{"compound": "monoclinic Sn5InPt3", "space_group": "C2/c", "method": "r²SCAN", "formation energy per atom [eV atom⁻¹]": -0.5}
{"compound": "K3Ca12Bi4Se3I3Br6", "space_group": "Pm-3n", "method": "r²SCAN", "formation energy per atom [eV atom⁻¹]": -1.7}
{"compound": "monoclinic Ni3V2O8 (nickel orthovanadate)", "space_group": "P2_1/c", "method": "r2SCAN+U", "formation energy per atom [eV atom⁻¹]": -1.8}
{"compound": "hexagonal NiScAs", "space_group": "P-62m", "method": "r²SCAN", "formation energy per atom [eV atom⁻¹]": -1.1}
{"compound": "orthorhombic NbBiCs5O3", "space_group": "Cmc2_1", "method": "r2SCAN+rVV10", "formation energy per atom [eV atom⁻¹]": -1.6}
{"compound": "triclinic Al4CaBaSi4O16", "space_group": "P-1", "method": "r²SCAN", "formation energy per atom [eV atom⁻¹]": -3.2}
{"compound": "orthorhombic TaRhO4", "space_group": "Cmm2", "method": "r²SCAN", "formation energy per atom [eV atom⁻¹]": -2.2}
{"compound": "monoclinic Fe24TeS47", "space_group": "Pm", "method": "HSEsol", "formation energy per atom [eV atom⁻¹]": -0.5}
{"compound": "rhombohedral Ti4S9", "space_group": "R-3m", "method": "r2SCAN+rVV10", "formation energy per atom [eV atom⁻¹]": -1.3}
{"compound": "roquesite (copper indium sulfide)", "method": "r²SCAN", "formation energy per atom [eV atom⁻¹]": -0.6, "measured": "formation enthalpy = -222 kJ/mol (give or take 0.034, from 902 to 1,110 K, by Knudsen-cell mass spectrometry)"}
{"compound": "AuBr", "space_group": "P3221", "method": "HSE06+D3", "formation energy per atom [eV atom⁻¹]": 0.0, "measured": "AuBr (phase not stated): formation enthalpy = -14 kJ/mol, or -0.0726 eV/atom (298 K)"}
{"compound": "rhombohedral Zr15HgPb16O48", "space_group": "R3", "method": "HSE06", "formation energy per atom [eV atom⁻¹]": -2.4}
{"compound": "cubic gallium(III) phosphide", "method": "r²SCAN", "formation energy per atom [eV atom⁻¹]": -0.5, "measured": "formation enthalpy = -0.53 eV/atom (298 K, thermochemical tables)"}
{"compound": "Sc2SbSe", "space_group": "Pbam", "method": "r²SCAN", "formation energy per atom [eV atom⁻¹]": -1.5}
{"compound": "rhombohedral CdTa2C", "space_group": "R-3m", "method": "r²SCAN", "formation energy per atom [eV atom⁻¹]": -0.4}
{"compound": "GaBrCl", "space_group": "C2/m", "method": "rev-vdW-DF2", "formation energy per atom [eV atom⁻¹]": -0.9}
{"compound": "tetragonal SnPBr", "space_group": "P4_1", "method": "PBEsol", "formation energy per atom [eV atom⁻¹]": -0.4}
{"compound": "trigonal Al2Ag5O4", "space_group": "P-3m1", "method": "r²SCAN", "formation energy per atom [eV atom⁻¹]": -1.6}
{"compound": "MgZrHgB3", "space_group": "P-3m1", "method": "r²SCAN", "formation energy per atom [eV atom⁻¹]": -0.6}
{"compound": "cubic MgCa3Se4", "space_group": "Pm-3m", "method": "r2SCAN+rVV10", "formation energy per atom [eV atom⁻¹]": -2.1}
{"compound": "K2MoSi3O9", "space_group": "P-1", "method": "r2SCAN+U", "formation energy per atom [eV atom⁻¹]": -2.8}
{"compound": "monoclinic Cs3C14", "space_group": "C2/m", "method": "r2SCAN+rVV10", "formation energy per atom [eV atom⁻¹]": 0.0}
{"compound": "monoclinic HfMnN", "space_group": "P2_1/m", "method": "r²SCAN", "formation energy per atom [eV atom⁻¹]": -1.2}
{"compound": "rhombohedral Bi3SrRaK3S8", "space_group": "R-3m", "method": "r2SCAN+rVV10", "formation energy per atom [eV atom⁻¹]": -1.3}